{"formula": "tetragonal CrMgK2F6", "sg": "I4/mmm", "case": "pressurized to 5 GPa", "xc": "DFT (PBE)", "mean atomic volume [Å³/atom]": 13.3}
{"formula": "rhombohedral Sc2O3", "sg": "R-3c", "case": "pressurized to 4 GPa", "xc": "r2SCAN meta-GGA", "a [angstrom]": 5.320, "cell length c [angstrom]": 14.13, "ρ [g/cm³]": 3.969, "average nearest-neighbour interatomic distance [angstrom]": 2.058, "closest interatomic contact involving scandium [angstrom]": 2.058, "measured": "Sc2O3 (Ia-3) at ambient pressure: density 3.88 g/cm³"}
{"formula": "monoclinic ZnSrSi2O6", "sg": "C2/c", "xc": "SevenNet-0 (machine-learned potential)", "formation energy [eV/atom]": -2.64}
{"formula": "tetragonal PdIr2", "sg": "I4/mmm", "case": "(001) biaxial strain, ε_∥ = +1.6%, ε_⊥ = 0", "xc": "DFT (PBEsol)", "minimum optical phonon frequency ω_min at the Γ point (imaginary modes negative) [1/cm]": 119.1}
{"formula": "tetragonal NbZr2HfO8", "sg": "P-4m2", "case": "+1.5% (001) biaxial strain", "xc": "PET-OMAD-S (machine-learned potential)", "mean atomic volume [Å³/atom]": 11.1}
{"formula": "orthorhombic Al12WNbTa2", "sg": "Pmmm", "xc": "DFT (PBEsol)", "remark": "without LO-TO splitting", "top zone-centre optical mode [1/cm]": 382}
{"formula": "β-InSe", "xc": "PBEsol+D3(BJ)", "bulk modulus [GPa]": 34, "measured": "InSe (γ, R3m): bulk modulus 24 GPa (single crystal, single-crystal XRD)"}
{"formula": "trigonal Zn3CdO4", "sg": "P3m1", "case": "-0.75% (0001) biaxial strain", "xc": "DFT (PBEsol)", "E_strained − E_unstrained [meV per atom]": 0.996, "average in-plane stress (σ_xx + σ_yy)/2 (tensile > 0) [GPa]": -1.297}
{"formula": "hexagonal Fe2Si", "sg": "P6_3/mmc", "xc": "DFT-LDA", "density of states within about 0.2 eV of the Fermi energy [states/eV per atom]": 1.329, "spin polarisation in the vicinity of the Fermi level [%]": -28.57, "highest spin moment of any atom [μB]": 1.779}
{"formula": "trigonal Ga2PSb", "sg": "P3m1", "xc": "BLYP", "mean atomic volume [Å³/atom]": 27.4}
{"formula": "Ti2Mo2CN", "sg": "I-4m2", "case": "+2.4% biaxial strain in the (100) plane", "xc": "DFT (PBE)", "density of states within about 0.2 eV of the Fermi energy [states/eV per atom]": 0.794, "E_strained − E_unstrained [meV per atom]": 16.24, "average in-plane stress (σ_xx + σ_yy)/2 (tensile > 0) [GPa]": 8.399}
{"formula": "CdTe", "xc": "bond-order (force field)", "remark": "doubtful: it includes the strain energy of another functional's geometry", "ΔE relative to the WZ phase [meV per atom]": -0.20}
{"formula": "CdMnSSe", "sg": "P3m1", "case": "spins alternating (10-10) planes", "xc": "vdW-DF-C09", "remark": "doubtful: it includes the strain energy of another functional's geometry", "energy relative to the FM-initialized state [meV per Mn atom]": -149.5}
{"formula": "GeSSe", "case": "2D form", "xc": "DFT (PBE)", "remark": "doubtful", "electron affinity χ [eV]": 5.93}
{"formula": "triclinic W2CuLi2O8", "sg": "P-1", "case": "+3% [100] uniaxial strain", "xc": "r2SCAN meta-GGA", "highest spin moment of any atom [μB]": 0.663, "measured": "unstrained W2CuLi2O8 (P-1): ordered moment 0.65 μB (for Cu, 1.5 K, neutron powder diffraction)"}
{"formula": "Ba2ZrTiO6", "sg": "P4mm", "case": "-3% biaxial strain in the (110) plane", "xc": "DFT (PBEsol)", "calculated E_g [eV]": 2.47, "measured": "unstrained Ba2ZrTiO6 (alloy, Pm-3m): band gap 3.3 eV (diffuse reflectance)"}
{"formula": "TiO2", "sg": "P6222", "xc": "RPBE", "remark": "doubtful", "reciprocal of the direction-averaged inverse hole effective mass [mₑ]": 1.721, "measured": "TiO2 (anatase, I41/amd): hole mass 0.8 m_e"}
{"formula": "tetragonal CoRuMoTi3", "sg": "P4mm", "xc": "r2SCAN meta-GGA", "density of states within about 0.2 eV of the Fermi energy [states/eV per atom]": 0.663, "spin polarisation in the vicinity of the Fermi level [%]": 5.47, "highest spin moment of any atom [μB]": 1.229}
{"formula": "Cs", "sg": "Im-3m", "xc": "vdW-DF2", "density of states within about 0.2 eV of the Fermi energy [states/eV per atom]": 0.975, "mean carrier speed at the Fermi energy [10⁵ m/s]": 6.434}
{"formula": "hexagonal ZnNi2La", "sg": "P6_3/mmc", "case": "(10-10) biaxial strain, ε_∥ = +3%, ε_⊥ = 0", "xc": "DFT (PBE)", "average nearest-neighbour interatomic distance [angstrom]": 2.694, "shortest bond length from Ni to its first coordination sphere [angstrom]": 2.564, "longest center-to-vertex distance in the Ni coordination polyhedron [angstrom]": 2.728}
{"formula": "monoclinic GaSe", "sg": "C2/m", "xc": "GW (G0W0@PBE)", "calculated E_g [eV]": 1.59, "measured": "GaSe (phase not stated): band gap 2.01 eV"}
{"formula": "cubic Co", "sg": "Fm-3m", "xc": "DFT-LDA", "mean carrier speed at the Fermi energy [10⁵ m/s]": 3.516, "VRH shear modulus G [GPa]": 127.3, "E_VRH [GPa]": 330.2, "C11 [GPa]": 369.1, "C44 [GPa]": 182.9, "highest spin moment of any atom [μB]": 1.546, "measured": "Young's modulus 199.7 GPa (β (fcc), 298 K), C11 225 GPa (298 K), C44 92 GPa (298 K); Co (cubic close-packed (fcc), nanocrystalline, Fm-3m): ordered moment 1.8 μB (film, 21.6 nm, for Co, 300 K, SQUID magnetometry); Co (ε, hexagonal, P63/mmc): shear modulus 76 GPa"}
{"formula": "3C-SiC", "sg": "F-43m", "xc": "DFT-LDA", "ρ [g/cm³]": 3.258, "average nearest-neighbour interatomic distance [angstrom]": 1.879, "a [angstrom]": 4.340, "closest interatomic contact involving silicon [angstrom]": 1.879, "measured": "density 3.2 g/cm³ (3C, 300 K), a = 4.359 Å (β (fcc))"}
{"formula": "zinc-blende InAs", "sg": "F-43m", "case": "-2.4% biaxial strain in the (001) plane, other dimensions held", "xc": "r2SCAN+D3(BJ)", "remark": "without LO-TO splitting", "top zone-centre optical mode [1/cm]": 230, "measured": "unstrained InAs (zinc blende, F-43m): highest zone-centre phonon 217.3 cm⁻¹ (300 K, Raman)"}